DFT results

[OFR2] CuNi2AuIn2 [Cmmm], on the lattice of PdNi2AuIn2: calculated band-gap energy = 0.0 eV
[HISS] Ta5TiGe3 [No. 146], (0001) plane strained biaxially by +0.8%: calculated band-gap energy = 0.0 eV
[v2-sregTM] Co2C [No. 58]: calculated band-gap energy = 0.0 eV
[optPBE-vdW] Y4GeBiSe2 [No. 74], (001) plane strained biaxially by -1%: calculated band-gap energy = 0.0 eV
[HISS] PbSnFe [No. 46], spin polarization neglected: calculated band-gap energy = 0.0 eV
[DFT-HSE06] NaBi2TaO6 [R3], R3 order with 46% unlike pairs: calculated band-gap energy = 3.7 eV
[DFT-HSE06] ZnSe [No. 136]: calculated band-gap energy = 2.6 eV [experimental value: ZnSe (sphalerite, F-43m): band gap 2.58 eV (at Γ)]
[DFT (LDA)] Ag2SrC2O6 [No. 147]: calculated band-gap energy = 2.1 eV
[DFT-HSE06] ζ-Fe2N-type CV2: calculated band-gap energy = 0.0 eV [experimental value: VC0.5 (alloy, orthorhombic, Pbcn): band gap 0 eV (a metal, no gap)]
[HISS] NbTaSi2P2 [No. 6], keeping the TaNbAs2P2 lattice: calculated band-gap energy = 0.0 eV
[r2SCAN0] Ga3In3NP4As [No. 1]: calculated band-gap energy = 1.9 eV
[rev-vdW-DF2] Ba2BiTaO6 [C2/m]: calculated band-gap energy = 2.6 eV [experimental value: Ba2BiTaO6 (R-3): band gap 3.2 eV (film, 40 nm, optical absorption)]
[SOGGA] Sn2HgCdS4 [No. 121]: calculated band-gap energy = 0.2 eV
[GW (G0W0@HSE06)] cinnabar-type HgSe, +3.6% shear, axes [11-20] and [1-100]: calculated band-gap energy = 1.7 eV [experimental value: unstrained HgSe (F-43m): band gap 0.0 eV (zero-gap material)]
[DFT-HSE06] YNa2KCl6 [No. 146], (0001) plane strained biaxially by +1.5%: calculated band-gap energy = 6.7 eV
[EV93] Se3S [C2], C2 order with 50% unlike pairs: calculated band-gap energy = 1.7 eV
[rVV10] TaMnSe3 [No. 11], at a pressure of 4 GPa: calculated band-gap energy = 0.0 eV
[PBEsol+SOC] CoFeNb2Zr2 [No. 90]: calculated band-gap energy = 0.0 eV
[r2SCAN+rVV10] 1T-HfTe2 [No. 164], uniaxial strain ε = +0.8% along [11-20]: calculated band-gap energy = 0.0 eV
[DFT-PBEsol] LiPt4Sc5 [No. 123], (001) plane strained biaxially by -1.6%: calculated band-gap energy = 0.0 eV
[DD-r2SCANH] C6F8O4 [No. 2], at a pressure of 3 GPa: calculated band-gap energy = 6.8 eV
[sX-LDA] CdAs2 [No. 98], (110) plane strained biaxially by -1%: calculated band-gap energy = 0.7 eV [experimental value: unstrained CdAs2 (tetragonal, I4122): band gap 1.0 eV]
[vdW-DF-C09] Cu3KS2 [No. 166] (remark: doubtful: the gap is so narrow that the bands may be crossed or inverted): calculated band-gap energy = 0.1 eV [experimental value: Cu3KS2 (C2/m): band gap 1.46 eV (powder, UV-vis absorption)]
[r2SCAN0] chalcopyrite ZnGeAs2 [I-42d]: calculated band-gap energy = 1.8 eV [experimental value: band gap 1.15 eV (chalcopyrite, at Γ)]